Computed values

Compound	Space group	Case	Method	Remark	Calculated energy gap [eV]	experimental value
Sr2ZrPbO6	I4/m	-	HSE06@PBE	-	4.07	-
trigonal ordered In0.5Ga0.5N	P3m1	-	GW (G₀W₀@PBE)	-	1.10	In0.5Ga0.5N (alloy, wurtzite, P63mc): band gap = 1.75 eV (film, 295 K, optical absorption)
SnSi3C4	P-43m	-	GW (G₀W₀@PBE)	-	2.42	-
rhombohedral YLu2ScO6	R3	ε_biax = +1% in the (11-20) plane	GGA-PBEsol	-	4.06	-
trigonal In3NSb2	P3m1	at the lattice parameters of In3NAs2	GGA-PBE	-	0.00	-
rhombohedral Li2TaNbS6	R3	ε_biax = +1% in the (0001) plane	HSE06@PBE	-	1.81	-
tetragonal Li2SrNb2Se7	I4/mmm	-	GGA-PBEsol	-	0.00	-
anti-Ruddlesden-Popper Ca4P2O	-	ε_biax = +0.75% in the (110) plane	HSE06@PBE	-	2.18	-
tetragonal KLaSn2O6	P4/mmm	ε_biax = +3% in the (001) plane	DFT-LDA	-	0.94	-
rocksalt sodium bromide	Fm-3m	ε_biax = +3% in the (001) plane	GW (G₀W₀@PBE)	-	6.41	unstrained NaBr (Fm-3m): band gap = 7.1 eV
hexagonal ThIr5	P6/mmm	-	WC	-	0.00	band gap = 0 eV (D2_d, a metal, no gap)
Zn5S3Se2	R3m	-	mBJ	-	3.01	-
AlTaO4	C2/m	-3.6% biaxial strain in the (001) plane, other dimensions held	PBE0@PBE	-	6.80	-
monoclinic InGa2N3	Cm	-	WC	-	0.58	-
orthorhombic ordered Zr0.5Hf0.5O2	Pmmn	at the lattice parameters of ZrTiO4	revTPSS	-	4.46	-
InGaSTe	Pmn21	-	rSCAN	doubtful	0.93	-